Computed values

Task: estimate the r²SCAN result for BiFeZr in F-43m.
Answer: formation energy -0.11 eV/atom

Q: What does r2SCAN+U give for iron(II) oxide (FeO) in I4/mmm?
A: The largest site-resolved magnetic moment is 3.37 Bohr magnetons, the saturation magnetic polarisation J_s is 0.00 T and the energy of the lowest non-ferromagnetic order relative to the ferromagnetic state is -59.4 meV per magnetic atom.
In experiments on FeO (Fm-3m), the ordered moment is 4.03 μB (for Fe, for the composition Fe₀.₉₉O, at 8 K, by neutron diffraction, on a powder).

Task: estimate the r²SCAN result for BiNb6W in Pm-3.
Answer: crystal density 10.67 g cm⁻³, crystal binding energy relative to isolated atoms 6.11 eV/atom and electronic density of states at the Fermi level N(E_F) 0.744 per eV per atom

Task: estimate the HSE result for TlRuO4 in P2/c.
Answer: calculated min. direct gap 1.86 eV and crystal density 8.32 g cm⁻³

Q: What does r²SCAN give for In2O5Si in Pbcm?
A: The formation energy is -2.21 eV/atom.

Task: estimate the r²SCAN result for Nb8C in C2/m (no spin).
Answer: crystal density 8.34 g cm⁻³, crystal binding energy relative to isolated atoms 6.73 eV/atom and electronic density of states at the Fermi level N(E_F) 1.06 per eV per atom

Task: estimate the r2SCAN+rVV10 result for O5SiSn3 in Pnma.
Answer: net magnetization 0.00 μB/atom

Task: estimate the r2SCAN+rVV10 result for In2S5Te in P-1.
Answer: atomic volume 24.3 Å³/atom

Task: estimate the r²SCAN result for Ge2NbTi3 in P6_3/mcm.
Answer: net magnetization 0.00 μB/atom

Q: What does r²SCAN give for Au2O6Os in P-1 (treated as non-magnetic)?
A: The formation energy is -0.59 eV/atom.

Task: estimate the PBEsol+DMFT at 600 K result for Bi4Fe3O12 in I-43d (double counting: following, bands: pbesol, kelvin: 600).
Answer: share of the density of states projected onto magnetic ions at the poorer edge of that gap 37 %

Q: What does r2SCAN+rVV10 give for IrSb in P6_3/mmc (treated as non-magnetic)?
A: The atomic volume is 19.4 Å³/atom.

Q: What does r2SCAN with spin-orbit coupling, self-consistent give for Cr2CsO6Os in P312?
A: The magnetic anisotropy constant K (r²SCAN, self-consistent) is 14.57 MJ/m³ and the magnetocrystalline anisotropy energy (MAE) per magnetic atom from self-consistent r²SCAN calculations is 5.005 meV.

Q: What does r²SCAN give for AuCuMgO2 in Pmm2 (remark: the magnetic order is undecided)?
A: The net magnetization is 0.01 μB/atom.

Q: What does r²SCAN give for a (0001)-oriented AlMnO2 surface in R-3m?
A: The surface formation energy is 1.63 J/m^2.

Q: What does r²SCAN give for Al3O7V in R3m?
A: The formation energy is -3.00 eV/atom.